Calculated properties

formula  symmetry  functional  logarithmic derivative of the magnetic moment with respect to volume  bulk modulus B [GPa]  experiment
HfNb2Mn3  P4/mmm  DFT-r2SCAN  19.2  200  -
intermetallic Sc₅TiIn₆  Immm  DFT-r2SCAN  0.56  75.0  -
MoCr  Pm-3m  DFT-r2SCAN  8.99  222  -
Ni3Rh4  Cm  DFT-r2SCAN  2.94  233  -
NbNi9Cu2  P4/mmm  DFT-r2SCAN  1.00  212  -
Ba₃SiF  C2/m  r²SCAN+rVV10  0.19  16.6  -
yttrium indium oxide (Y₄In₂O)  P2₁/m  DFT-r2SCAN  -0.20  57.2  -
intermetallic Fe₃IrAl₄  Pmmm  DFT-r2SCAN  1.92  129  -
ZnMn3N2  P63/mmc  DFT-r2SCAN  0.78  119  -
Fe₂Mn₂VTaGe₂  P4̄m2  DFT-r2SCAN  1.50  117  -
SrCo2Si2  Fddd  DFT-r2SCAN  4.74  95.7  -
titanium indium carbide (Ti₄In₂C)  I4₁/amd  DFT-r2SCAN  0.95  126  -
YMnNi4  F-43m  DFT-r2SCAN  0.36  147  -
intermetallic Ca₂YSc  P4mm  DFT-r2SCAN  0.98  26.9  -
nickel aluminum arsenide (Ni₆AlAs)  P4/mmm  DFT-r2SCAN  5.54  205  -
NiCrSe4  C2/m  r²SCAN+rVV10  0.43  41.9  -
vanadium selenide (VSe₂)  P2₁/m  r²SCAN+rVV10  0.46  33.7  VSe2 (1T trigonal, P-3m1): bulk modulus 46.5 GPa (300 K, high-pressure powder x-ray diffraction)
intermetallic VCr₅  Cmmm  DFT-r2SCAN  1.86  115  -
eta-carbide-type Fe₃Mo₃N  -  DFT-r2SCAN  1.52  226  -
intermetallic HfTa₂Fe₃  P4/mmm  DFT-r2SCAN  2.02  188  -
intermetallic YFe₆Al₆  Immm  DFT-r2SCAN  1.51  120  -
LiEu2IrO6  P21/c  DFT-r2SCAN  0.15  112  -
manganese vanadium selenide (MnV₃Se₆)  R3  DFT-r2SCAN  0.48  79.2  -
intermetallic CoPt₂  Cmcm  DFT-r2SCAN  0.23  230  -
Sr2RuO4  I41/acd  DFT-r2SCAN  0.07  145  -
strontium yttrium tungsten oxide (Sr₂YWO₆)  P2₁/c  r²SCAN+U  0.69  144  -
Sc2Ni3Pt3  Pmmm  DFT-r2SCAN  1.23  188  -
europium rhodium germanide (EuRh₂Ge₂)  I4/mmm  DFT-r2SCAN  0.02  105  -
iron gallium vanadium selenide (FeGaV₃Se₈)  R3m  DFT-r2SCAN  0.66  57.8  -
indium molybdenum oxide (InMoO₄)  P2₁/c  r²SCAN+U  0.27  171  -
intermetallic Ba₆RhPd₂Ag  R3  DFT-r2SCAN  -1.03  19.0  -
intermetallic HfMnRh₄Zn₂  P4/mmm  DFT-r2SCAN  0.53  192  -